Computed values

1. Na2Tl6TeBr7 (space group No. 8), pair in the middle configuration: HSE06 calculated HOMO-LUMO gap 1.411 eV
2. magnesium peroxide (MgO2) (space group No. 205), lutetium on the magnesium site (Lu_Mg), substituted fraction x = 1/16: HSE06 calculated largest energy gap near the Fermi level 4.623 eV, calculated HOMO-LUMO gap 0.000 eV, M_tot per cell 1 μB, largest atomic spin magnetic moment 0.076 μB; vs experiment: MgO2 (Pa-3): optical gap 4.41 eV (nanostructure, UV-Vis absorption)
3. Fe-Co-Ni compound Fe2CoNi (space group No. 187), neutral nickel vacancy (V_Ni), 36-atom host supercell: r²SCAN mean density of states in a window of roughly ±0.4 eV centred on EF 0.913 states/eV per atom, spin polarisation near the Fermi level -70.02 %, M_tot per cell 70.36 μB, largest atomic spin magnetic moment 2.849 μB
4. Cd3ZnSSe3 (space group No. 156), bismuth on the selenium site (Bi_Se) (site 2 of 3), substituted fraction x = 1/12: HSE06 (remark: doubtful: a missing or small moment may come from starting with too little spin, or none) calculated largest energy gap near the Fermi level 0.311 eV, M_tot per cell 0.000 μB, largest atomic spin magnetic moment 0.000 μB
5. Ca-Au-In compound Ca5Au4In (space group No. 123), platinum on the gold site (Pt_Au) (site 2 of 2), substituted fraction x = 1/16: PBEsol mean density of states in a window of roughly ±0.4 eV centred on EF 0.552 states/eV per atom
6. gallium aluminum phosphide GaAl3P4 (space group No. 25), zinc on the aluminum site (Zn_Al) (site 1 of 2), substituted fraction x = 1/12: vdW-DF3-opt2 (remark: doubtful: it includes the strain energy of another functional's geometry) ΔE_sub 1.55 eV
7. Ca8Mg2In (space group Imm2), (010) surface, 8.8 Å film: PET-MAD-S 1.6 (machine-learned potential) surface energy per unit area 0.55 J/m2
8. CuAu-I-type Ga2AsSb, neutral gallium vacancy (V_Ga), 32-atom host supercell, chemical potentials taken from the elemental phases: PBEsol energy of formation 2.17 eV
9. Cr-Al compound CrAl4 (space group No. 87), (101) slab, t_film = 12.1 Å: r²SCAN mean density of states in a window of roughly ±0.2 eV centred on EF 0.483 states/eV per atom, spin polarisation near the Fermi level -25.90 %, largest atomic spin magnetic moment 3.317 μB
10. Ti2Ni2GeSi (space group No. 26): PBEsol mean density of states in a window of roughly ±0.4 eV centred on EF 0.536 states/eV per atom, modulus of rigidity (Hill average) 102.5 GPa, Hill-averaged Young's modulus 258.6 GPa, Hill-averaged Poisson ratio 0.262, aggregate compressional wave velocity VP 6.934 km/s, S-wave velocity of the polycrystalline material 3.938 km/s
11. RhCu5 (space group C2/m), (010) surface, 5.4 Å film: r²SCAN work function 4.71 eV
12. Pb2Sn4Zn2SeS7 (space group P1): sX-LDA (remark: doubtful: it includes the strain energy of another functional's geometry) ΔH_mix relative to PbSn2ZnS4 (Cm) and PbSn2ZnSe4 (Cm) 2.054 meV per atom